Calculated properties

Q: What does SCAN give for CsCl-type CsBr [Pm-3m] (at 4 GPa)?
A: The CBM effective mass is 0.48 m0.

Q: What does DFT-PBEsol give for Hf4C3N [R-3m] (-1.2% biaxial strain in the (11-20) plane)?
A: The unit-cell parameter a is 3.218 Å, the c lattice constant is 31.30 Å, the mass per unit volume is 13.44 g/cc, the average nearest-neighbor distance is 2.244 Å, the shortest C–neighbor distance in the first coordination shell is 2.226 Å and the longest C bond length in the first coordination shell is 2.320 Å.

Q: What does r2SCAN+rVV10 give for ZrS2 [Fm-3m, No. 225]?
A: The elastic constant C11 is 241.8 GPa, the elastic constant C12 is 49.58 GPa and the elastic constant C44 is -3.22 GPa.

Task: estimate the EAM (force field) result for PdFe [P-3m1].
Answer: bulk elastic modulus 148 GPa

Task: estimate the vdW-DF-cx result for ScIn2AlN4 [Cmmm].
Answer: E_f -0.85 eV/atom

Task: estimate the MACE-MPA-0 (machine-learned potential) result for LaLuAl2O6 [P4/mmm].
Answer: bulk elastic modulus 194 GPa

When unstrained InP (F-43m) is measured, the density is 4.78 g/cm³ (single crystal, 298 K).
Task: estimate the DFT-PBEsol result for InP (uniaxial strain ∥ [110]: -0.75%).
Answer: mass per unit volume 4.782 g/cc, average nearest-neighbor distance 2.541 Å, shortest P–neighbor distance in the first coordination shell 2.541 Å, longest P bond length in the first coordination shell 2.545 Å and average Poisson strain 0.210 %

Task: estimate the DFT-r2SCAN result for antiperovskite La3AlN [Pm-3m] (at 1 GPa).
Answer: cell volume per atom 26.1 A^3/atom

Q: What does DFT (LDA) give for In2GaAl2P5 [Cm, No. 8]?
A: The cell volume per atom is 21.7 A^3/atom.

Q: What does DFT-r2SCAN give for La3YO6 [Pm, No. 6] (biaxially strained by -1% in the (001) plane)?
A: The strain energy E_s is 1.234 meV atom⁻¹ and the mean in-plane stress σ_∥ (positive = tensile) is -1.131 GPa.

Task: estimate the DFT-PBE result for GeSi5C5Sn [R3].
Answer: v_t (polycrystal) 5.472 km s⁻¹ and Debye temperature Θ_D from the average sound velocity 766.2 K

Task: estimate the rev-vdW-DF2 result for MnCl2 [C2/m] (+2.25% shear strain between [100] and [010]).
Answer: average nearest-neighbor distance 2.510 Å, shortest Cl–neighbor distance in the first coordination shell 2.510 Å and longest Cl bond length in the first coordination shell 2.535 Å

Q: What does DFT-PBEsol give for MgZn2O3 [Cm, No. 8] (biaxially strained by +1.2% in the (100) plane)?
A: The unit-cell parameter a is 11.64 Å, the b is 3.300 Å, the c lattice constant is 7.744 Å, the mass per unit volume is 4.693 g/cc, the average nearest-neighbor distance is 1.976 Å and the shortest Zn–neighbor distance in the first coordination shell is 1.974 Å.

When AlN (F-43m) is measured, the smallest direct gap is 5.93 eV (film, spectroscopic ellipsometry).
Q: What does DFT-PBEsol give for zinc-blende AlN?
A: The theoretical smallest direct gap is 4.068 eV.

Q: What does DFT-PBEsol give for TiWNi4 [C2/m, No. 12]?
A: The theoretical band gap is 0.00 eV.

Task: estimate the vdW-DF result for ScPb2NbO6 [Amm2].
Answer: E_f -2.50 eV/atom

Task: estimate the SevenNet-l3i5+D3(BJ) (machine-learned potential) result for NaLaS2 [I4_1/amd, No. 141].
Answer: E_f -1.98 eV/atom

Q: What does DFT-PBEsol give for ordered Ta0.5Nb0.5O2 [Cmmm, No. 65]?
A: The cell volume per atom is 11.7 A^3/atom.

As measured, MgZn2 (P63/mmc) has a bulk modulus of 60.2 GPa (single crystal, Hill average of measured single-crystal elastic constants).
Q: What does DFT-PBE give for C15 MgZn2?
A: The bulk elastic modulus is 64 GPa.

Task: estimate the MACE-MPA-0 (machine-learned potential) result for NbWMoNi [F-43m].
Answer: E_f 0.09 eV/atom

As measured, Sr3NSb (Pm-3m) has a band gap of 1.15 eV (powder, diffuse reflectance).
Task: estimate the PBE0 result for antiperovskite Sr3NSb [Pm-3m].
Answer: theoretical smallest direct gap 1.699 eV

Q: What does SCAN give for CoAgAl [P3m1, No. 156] (at the lattice parameters of CoCuAl)?
A: The average DOS within approximately ±0.2 eV of the Fermi level is 0.312 states/eV per atom, the mean magnitude of the group velocity on the Fermi surface is 6.099 10⁵ m/s, the spin polarisation in the vicinity of the Fermi level is 7.40 % and the maximum spin magnetic moment on a single atom is 1.450 μB.

Task: estimate the DFT-PBEsol result for TaCo2Al [P4/mmm, No. 123].
Answer: cell volume per atom 12.8 A^3/atom

Experiment gives unstrained As2Se3 (amorphous) an optical gap of 1.8 eV (bulk glass).
Q: What does HSE06@PBE give for As2Se3 [C2/m] (+1% biaxial strain in the (100) plane)?
A: The theoretical band gap is 0.96 eV.